## Mn-Zn-Pd compound Mn4Zn3Pd (#229)
LDA results
magnetic moment per atom: 0.00 μ_B/atom

## ordered Ga0.2Al0.8P (#160)
GFN1-xTB (tight binding) results
lowest optical phonon frequency at Γ (imaginary shown as negative): 58.39 1/cm

## titanium niobium nitride (Ti4NbN5) (#12), under uniaxial strain of -1% in the [100] direction
GFN1-xTB (tight binding) results
mean atomic volume: 8.5 Å^3/atom

## TiSiC2 (#156)
MACE-MPA-0+D3(BJ) (machine-learned potential) results
elastic stiffness coefficient c44: 71.31 GPa

## SnSSe (P-3m1)
PBE0@PBE results
calculated bandgap: 2.07 eV
observed: SnSSe (alloy, P-3m1): band gap 1.59 eV (nanostructure, diffuse reflectance)

## Ti-Co-Al compound TiCo2Al (#123)
SevenNet-l3i5 (machine-learned potential) results
mean atomic volume: 12.5 Å^3/atom

## ReSTe (#186), in the unit cell of WSTe
PBEsol results
calculated bandgap: 0.00 eV

## 4H-Ag
GFN1-xTB (tight binding) results
modulus of rigidity (Hill average): 25.39 GPa
isotropic Young's modulus in the Voigt–Reuss–Hill (VRH) scheme: 70.85 GPa
elastic stiffness coefficient c11: 146.4 GPa
elastic stiffness coefficient c12: 98.69 GPa
elastic stiffness coefficient c13: 90.56 GPa
elastic stiffness coefficient c33: 160.1 GPa
observed: Ag (Fm-3m): shear modulus 30 GPa (polycrystal, annealed, commercial purity); Ag (fcc, Fm-3m): Young's modulus 76 GPa

## platinum gallium antimonide (Pt6GaSb) (#123)
r2SCAN results
formation energy: -0.33 eV/atom

## strontium lead ruthenium oxide (Sr2PbRuO6) (#123)
PBEsol results
formation energy: -1.74 eV/atom

## Ta-Cu compound TaCu (#194)
r2SCAN results
remark: doubtful
D(E) averaged from about 0.2 eV below to about 0.2 eV above EF: 0.396 states/eV per atom
average band velocity magnitude at EF: 3.695 10⁵ m/s

## cesium strontium iodide (CsSrI3) (#8)
PBEsol results
calculated bandgap: 3.66 eV